Simulation summary

Calculations on HfSnTe4 in P2/m with rSCAN yield a N(E) within ~0.2 eV of E_F of 0.367 states/eV per atom.
With rev-vdW-DF2, we obtain for Zr2SeTe3 in P3m1 (same cell size and shape as Mo2SeTe3) a N(E) within ~0.2 eV of E_F of 0.917 states/eV per atom.
Calculations on BaAu5 in P6/mmm (ε_[1-100] = +3%, uniaxial) with rSCAN (remark: doubtful: the k-mesh, or the interpolation on it, may be too coarse) yield a N(E) within ~0.2 eV of E_F of 0.431 states/eV per atom.
With PBE, we obtain for a freestanding sheet of MoSnSe4 a N(E) within ~0.2 eV of E_F of 0.559 states/eV per atom.
Calculations on Ca in P63/mmc with LDA yield a N(E) within ~0.2 eV of E_F of 1.288 states/eV per atom and an average electron speed at the Fermi level of 2.588 10⁵ m/s.
Calculations on BiTe3 in R3m with PBEsol yield a N(E) within ~0.2 eV of E_F of 0.685 states/eV per atom and an average electron speed at the Fermi level of 7.170 10⁵ m/s.
Calculations on Ba2MnNiO6 in P4/mmm with revPBE yield a N(E) within ~0.2 eV of E_F of 0.981 states/eV per atom, a spin polarization ratio near the Fermi energy of -1.81 % and a highest spin moment of any atom of 2.447 Bohr magnetons.
Calculations on CoIr3Ni2Si3 in I-4m2 with r2SCAN yield a N(E) within ~0.2 eV of E_F of 0.849 states/eV per atom, a spin polarization ratio near the Fermi energy of -30.36 % and a highest spin moment of any atom of 1.523 Bohr magnetons.
With LDA, we obtain for MnPtIn in P63/mmc a N(E) within ~0.2 eV of E_F of 0.654 states/eV per atom, a spin polarization ratio near the Fermi energy of -37.65 % and a highest spin moment of any atom of 3.675 Bohr magnetons.
Calculations on CoPtPdNi in Pmmm with LAK yield a N(E) within ~0.2 eV of E_F of 0.812 states/eV per atom, an average electron speed at the Fermi level of 3.607 10⁵ m/s, a spin polarization ratio near the Fermi energy of -71.82 % and a highest spin moment of any atom of 2.299 Bohr magnetons.
With PBEsol, we obtain for Ni2Cu3Al3 in P4mm (at a pressure of 15 GPa) a N(E) within ~0.2 eV of E_F of 0.365 states/eV per atom.
Calculations on Sn2PbSi5 in Pm with PBE yield a N(E) within ~0.2 eV of E_F of 0.033 states/eV per atom.
Calculations on BaCuGaP2 in I-4m2 (ε_[100] = -1%, uniaxial) with PBE (remark: doubtful) yield a N(E) within ~0.2 eV of E_F of 0.099 states/eV per atom.
With r2SCAN, we obtain for MnCoSb2As2 in Pm (at a pressure of 8 GPa) a N(E) within ~0.2 eV of E_F of 0.372 states/eV per atom, a spin polarization ratio near the Fermi energy of -40.86 % and a highest spin moment of any atom of 2.308 Bohr magnetons.
Calculations on Sr2HfRuO6 in P4/mmm with PBE yield a N(E) within ~0.2 eV of E_F of 0.238 states/eV per atom and a highest spin moment of any atom of 1.393 Bohr magnetons.
Calculations on RuPt in R-3m (biaxially strained by +1% in the (0001) plane) with LDA (VWN) yield a N(E) within ~0.2 eV of E_F of 1.407 states/eV per atom and an average electron speed at the Fermi level of 4.421 10⁵ m/s.
With LDA, we obtain for a freestanding sheet of VSn3S8 a N(E) within ~0.2 eV of E_F of 0.380 states/eV per atom, a spin polarization ratio near the Fermi energy of 72.26 % and a highest spin moment of any atom of 0.709 Bohr magnetons.
Experiment gives unstrained HfC (B1 NaCl, Fm-3m) a C11 of 500 GPa (298 K) and a C12 of 114 GPa (298 K). Experiment gives unstrained HfC (Fm-3m) a shear modulus of 193 GPa (300 K) and a C44 of 180 GPa. Experiment gives unstrained HfC (rock salt, Fm-3m) a Young's modulus of 424 GPa. Calculations on hafnium(IV) carbide (HfC) in Fm-3m (same cell size and shape as TaC) with PBEsol yield a N(E) within ~0.2 eV of E_F of 0.137 states/eV per atom, a Hill shear modulus of 244.5 GPa, a VRH Young's modulus of 607.6 GPa, an elastic stiffness coefficient c11 of 862.0 GPa, an elastic stiffness coefficient c12 of 159.1 GPa and an elastic stiffness coefficient c44 of 191.1 GPa.
Calculations on zinc silicon nitride (ZnSiN2) in P-6m2 with rev-vdW-DF2 yield a N(E) within ~0.2 eV of E_F of 0.285 states/eV per atom and an average electron speed at the Fermi level of 4.826 10⁵ m/s.
With PBE, we obtain for Si2GeSn in R3m (-1.5% uniaxial strain along [11-20]) a N(E) within ~0.2 eV of E_F of 0.070 states/eV per atom, a strain energy of 1.810 meV atom⁻¹ and an applied uniaxial stress (σ > 0 for tension) of -1.460 GPa.
With LDA, we obtain for Nb2CN in P4/nmm (ε_[001] = -0.8%, uniaxial) a N(E) within ~0.2 eV of E_F of 0.417 states/eV per atom.
Calculations on CSi7 in P-43m with GFN1-xTB (tight binding) yield a N(E) within ~0.2 eV of E_F of 0.200 states/eV per atom, a Hill shear modulus of 51.77 GPa, a VRH Young's modulus of 133.5 GPa, an elastic stiffness coefficient c11 of 154.3 GPa, an elastic stiffness coefficient c12 of 81.62 GPa and an elastic stiffness coefficient c44 of 65.65 GPa.
With PBEsol, we obtain for Pd3Au3Sn2 in R-3m a N(E) within ~0.2 eV of E_F of 0.379 states/eV per atom.
With AM05, we obtain for SrAu4CTe in R3m a N(E) within ~0.2 eV of E_F of 0.536 states/eV per atom.